Calculated properties

ScHf₂Zn₉, (100) slab, about 8 Å thick (on the ordered crystal's own axes), with Ag for the outermost Zn by DFT-HSE06 -> mean density of states in a window of roughly ±0.2 eV centred on E_F 0.532 states/eV per atom
ordered W₀.₇₅Mo₀.₂₅C (Imm2, #44), (100) slab, 4.3 Å film by DFT-HSE06 (remark: doubtful: it includes the strain energy of another functional's geometry) -> surface formation energy 4.21 J/m^2
SrWGaO₅ (C2/c, #15), (110) slab, 10.3 Å film by HISS (remark: doubtful) -> electron affinity χ 2.45 eV
Ti₄SnC₂Se (P6̄m2, #187) by DFT-PBEsol -> mean density of states in a window of roughly ±0.4 eV centred on E_F 0.416 states/eV per atom
ordered PbSnSe₁.₂₅S₀.₂₅Te₀.₅ (Fmm2, #42) by Hartree-Fock (remark: doubtful: it includes the strain energy of another functional's geometry) -> formation energy referenced to the Pmm2 phases of Pb₂Sn₂S₃Te and Pb₂Sn₂Se₃Te 3.018 meV/atom
Ba₂Ag₆In (P3̄m1, #164) by DFT-HSE06 -> calculated band-gap energy 0.00 eV
CaTi₂O₄ (Cmcm, #63), Zr replacing Ti (Zr_Ti), 1 in 12 by GAM (remark: doubtful: it includes the strain energy of another functional's geometry) -> ΔE_sub -0.14 eV
Ta2Nb (P-3m1) by DFT-HSE06 -> mean density of states in a window of roughly ±0.2 eV centred on E_F 1.033 states/eV per atom, mean carrier speed at the Fermi energy 4.525 10⁵ m/s
1T-VSe₂, Zr replacing vanadium (Zr_V), 1 in 9 by LAK (remark: not the ground state; doubtful: it includes the strain energy of another functional's geometry) -> ΔE_sub 0.30 eV
Bi₃AsS₃ (P2₁/m, #11), (010) slab, 8.2 Å film by DFT-PBEsol -> surface formation energy 0.35 J/m^2
As2O3 (P21) by r²SCAN+D3(BJ)-ATM -> average volume per atom 16.2 Å³ per atom; vs expt.: As2O3 (P21/c): volume = 16.34 Å³/atom (298 K, diffraction)
Sn3SeTe2 (P-3m1), P substituting for Se, 1 in 4 by DFT-PBEsol (remark: doubtful) -> ΔE_sub 0.98 eV
Ga₂InP₂As (Pmm2, #25) by DFT-PBEsol -> average volume per atom 22.6 Å³ per atom
ordered MoVS₃.₅Te₀.₅ (P3m1, #156) by r²SCAN+D3(BJ) -> lattice constant a 3.216 angstrom, lattice parameter c 24.69 angstrom
ScHfCuGa (F-43m) by MACE-MPA-0 (machine-learned potential) -> polycrystalline longitudinal sound velocity 4.281 km/s, v_t (polycrystal) 2.292 km/s, elastic Debye temperature θ_D 292.3 K
Cu₂La₂O₂SSe (P4mm, #99) by vdW-DF-cx (remark: doubtful) -> effective mass of electrons 0.72 m0
CoNi₃ (R3̄m, #166), (101̄0) slab, 4.2 Å film by DFT-HSE06 -> calculated band-gap energy 0.00 eV
Zr₃Ni₄Bi₂Sb₂ (I4̄2m, #121) by DFT-HSE06 -> calculated band-gap energy 0.63 eV
Al₂O₃ (Pm, #6), neutral Al-site vacancy (V_Al) (site 5 of 6), 30-atom cell, Al-rich by DFT-HSE06 -> formation energy E_f 12.44 eV
CoPd₅ (R32, #155), Mn replacing Co (Mn_Co), 1 in 4 by DFT-r2SCAN -> mean density of states in a window of roughly ±0.4 eV centred on E_F 1.091 states/eV per atom, electron spin polarization in an energy window around E_F -32.16 %, total spin moment m_s of the cell 16.76 μ_B, largest atomic spin magnetic moment 4.286 μ_B
Ge3Si2C (P3m1), (11-20) surface, 7.3 Å film by GAM (remark: doubtful: it includes the strain energy of another functional's geometry) -> surface formation energy 0.26 J/m^2
VCo₂NiSi₅ (P3m1, #156), As replacing Si (As_Si) (site 1 of 5), 1 in 20 by SevenNet-l3i5 (machine-learned potential) -> ΔE_sub 0.31 eV
Ta₃V₂S₈ (C2/m, #12) by SCAN+rVV10 (remark: doubtful: it includes the strain energy of another functional's geometry) -> E_form -1.19 eV atom⁻¹
HfNb₂Ge, (001) slab, about 8 Å thick (on the ordered crystal's own axes), with Zr for the outermost Nb by vdW-DF-C09 -> mean density of states in a window of roughly ±0.2 eV centred on E_F 0.966 states/eV per atom
Mg₄In₃ (P6₃/m, #176), (0001) slab, 7.9 Å film by HISS (remark: doubtful: it includes the strain energy of another functional's geometry) -> surface formation energy 0.42 J/m^2
Pt₃AgCu₂Al₂ (Pmmm, #47), neutral Al-on-Cu antisite defect (Al_Cu), 32-atom cell by DFT-r2SCAN -> average nearest-neighbor outward relaxation at the defect site 0.009 angstrom, max. displacement of host atoms 0.175 angstrom
Nb4AlC2As (P-6m2) by LAK -> mean density of states in a window of roughly ±0.4 eV centred on E_F 0.349 states/eV per atom
ringwoodite (Mg₂SiO₄), In replacing Mg (In_Mg), 1 in 16 by DFT-PBEsol -> ΔE_sub 5.74 eV
Au₆In₃Sb₂ (P2₁/c, #14) by OFR2 -> mean density of states in a window of roughly ±0.4 eV centred on E_F 0.331 states/eV per atom
Zr₂TiS₆ (C2/m, #12), ultrathin sheet, 1 layer by r²SCAN+D3(BJ) -> electron affinity χ 5.61 eV
Pt₄NiAg (P4/mmm, #123), (110) slab, 7.8 Å film by DFT-PBEsol -> average nearest-neighbor distance 2.634 angstrom, slab thickness between the outermost nuclei 6.123 angstrom, shortest interatomic contact 2.523 angstrom
TiTaWAl, (110) slab, about 12 Å thick, with Ga for the outermost Al by DFT-HSE06 -> work function φ 4.89 eV